| Compound | Symmetry | Case | Functional | Result | experiment |
|---|---|---|---|---|---|
| PbSiGe6 | Amm2 | -0.8% uniaxial strain along [010] | GGA-PBE | d$_{max}$ from Si to its first coordination shell 2.524 Å; average Poisson strain 0.175 % | - |
| MnCl$_{2}$ (manganese dichloride) | C2/m | -1% uniaxial deformation along [100] | vdW-DF-cx | V/N 21.4 A^3/atom | - |
| In$_{3}$Lu | Pm-3m | - | GGA-PBE | mean Fermi velocity ⟨v$_{F}$⟩ 7.625 10⁵ m/s; Hill-averaged shear modulus G$_{H}$ 23.10 GPa; VRH-averaged elastic modulus E 60.60 GPa; elastic modulus C$_{11}$ 82.04 GPa; elastic modulus C$_{12}$ 39.45 GPa; elastic modulus C$_{44}$ 24.38 GPa | - |
| L12-ordered AgCu$_{3}$ | - | +1% equibiaxial strain in (001) | rVV10 | calculated band gap E$_{g}$ 0.00 eV | - |
| TiO (titanium monoxide) | P-62m | - | GGA-PBEsol | heat of formation -2.74 eV per atom | TiO (cubic, Fm-3m): formation enthalpy -519.7 kJ/mol (298 K) |
| Al$_{2}$PtIr | P4/mmm | +3% equibiaxial strain in (001) | GGA-PBEsol | DOS within ~0.2 eV of E$_{F}$ 0.295 states/eV per atom | - |
| Al$_{2}$InGaN$_{4}$ | P4/mmm | - | GGA-PBEsol | a-axis length 3.037 Å; unit-cell edge length c 8.534 Å; ρ$_{calc}$ 6.213 g/cm^3; average distance from each atom to its closest neighbor 2.041 Å | - |
| Cd$_{5}$MgS$_{6}$ | P3m1 | - | GGA-PBEsol | ρ$_{calc}$ 4.408 g/cm^3; average distance from each atom to its closest neighbor 2.505 Å; a-axis length 4.113 Å; unit-cell edge length c 20.02 Å; mean Cd-site bond distance (CN = 4) 2.523 Å | - |
| Hf$_{2}$Ba$_{2}$N$_{3}$Cl$_{3}$ | P-4m2 | - | PET-MAD-S 1.6 (machine-learned potential) | heat of formation -1.65 eV per atom | - |
| HfTi$_{3}$CN$_{3}$ | R3m | +3% equibiaxial strain in (0001) | r²SCAN | V/N 10.6 A^3/atom | - |
| PbSiGe2 | R3m | +2.4% uniaxial strain along [0001], other dimensions held | WC | DOS within ~0.2 eV of E$_{F}$ 0.166 states/eV per atom; mean Fermi velocity ⟨v$_{F}$⟩ 6.588 10⁵ m/s | - |
| KC | Immm | - | DFT-LDA | shear sound speed (polycrystalline) 2.212 km/s; elastic Debye temperature θ$_{D}$ 256.7 K | - |
| FeAl (iron monoaluminide) | Pm-3m | +0.8% equibiaxial strain in (001) | r²SCAN | DOS within ~0.2 eV of E$_{F}$ 1.200 states/eV per atom; mean Fermi velocity ⟨v$_{F}$⟩ 3.141 10⁵ m/s; spin polarization P close to the Fermi level -68.75 %; largest local magnetic moment (spin contribution) 2.100 Bohr magnetons | unstrained FeAl (Pm-3m): ordered moment 0 μB (for Fe) |
| HgZnSSe | R3m | +1% biaxial strain in the (0001) plane | GGA-PBE | strain-induced change in total energy 1.022 meV per atom; average in-plane stress (σ$_{xx}$ + σ$_{yy}$)/2 (tensile > 0) 0.828 GPa | - |
| MgZnTe2 | P-4m2 | - | GW (G0W0@PBEsol) | calculated minimum direct band gap 2.375 eV | - |
| 4H-Au | P63/mmc | - | vdW-DF2 | DOS within ~0.2 eV of E$_{F}$ 0.291 states/eV per atom | - |